| Formula | Space group | System | measured | Functional | Remark | Result |
|---|---|---|---|---|---|---|
| CaC2-type LuC2 | I4/mmm | - | a = 3.563, c = 5.964 Å (CaC2 type, 297 K, neutron diffraction) | AM05 | - | lattice constant a 3.518 Å; lattice constant c 6.002 Å |
| LiCrGe₂O₆ pyroxene | - | - | volume = 10.79 Å³/atom (295 K, diffraction) | r2SCAN+U | - | volume 10.8 Å³/atom |
| strontianite (SrCO₃) | - | - | shear modulus = 32 GPa (strontianite (aragonite type), single crystal, 298 K, aggregate from single-crystal stiffnesses, Brillouin spectroscopy) | SCAN | - | isotropic shear modulus 35.7 GPa; isotropic Young's modulus 90.8 GPa; isotropic Poisson's ratio 0.272; elastic constant C11 71.5 GPa; elastic constant C12 36.9 GPa; elastic constant C13 44.2 GPa |
| CsCeCdSe₃ | Cmcm, #63 | - | - | vdW-DF-cx | - | net magnetic moment 0.17 μB/atom |
| orthorhombic Sb₂S₃ | - | at the r2SCAN+rVV10 geometry | smallest direct gap = 1.72 eV (single crystal, optical absorption) | GLLB-SC | - | theoretical least direct gap 2.34 eV |
| NbSe₃ | P2₁/m, #11 | - | - | OFR2 | - | formation energy -0.77 eV/atom |
| C15 MgCu₂ | - | - | a = 7.044 Å (cubic) | DFT-PBEsol | - | lattice constant a 6.947 Å |
| gadolinium orthoferrite (GdFeO₃) | - | - | - | PBE+U | - | isotropic shear modulus 75.5 GPa; isotropic Young's modulus 197 GPa; isotropic Poisson's ratio 0.305; elastic constant C11 269 GPa; elastic constant C12 128 GPa; elastic constant C13 127 GPa |
| Ba2TiGe2O8 | Cmm2 | on the r2SCAN+rVV10 structure | - | DFT-r2SCAN | - | electronic permittivity 3.31 |
| orthorhombic LaGaO3 | Pnma | - | - | BEEF-vdW | - | formation energy -2.68 eV/atom |
| sylvite (KCl) | - | - | volume = 31.08 Å³/atom (298 K, diffraction) | DFT-PBE | - | volume 32.4 Å³/atom |
| MnAl₂O₄ spinel | - | - | C44 = 124.9 GPa (single crystal, Brillouin scattering) | SCAN | - | elastic constant C33 281 GPa; elastic constant C44 105 GPa; elastic constant C66 105 GPa |
| CsGdCdSe₃ | Cmcm, #63 | - | - | r2SCAN+D4 | in its own antiferromagnetic order | net magnetic moment 0.00 μB/atom |
| La₂O₂Te | I4/mmm, #139 | r2SCAN-optimized structure | - | DD-RSH-CAM with spin-orbit coupling | - | theoretical least direct gap 3.07 eV |
| titanite-type CaSi₂O₅ | C2/c, #15 | - | - | B3LYP | - | theoretical band gap 7.12 eV |
| α-CuGaO₂ | - | - | - | optB88-vdW | - | formation energy -1.49 eV/atom |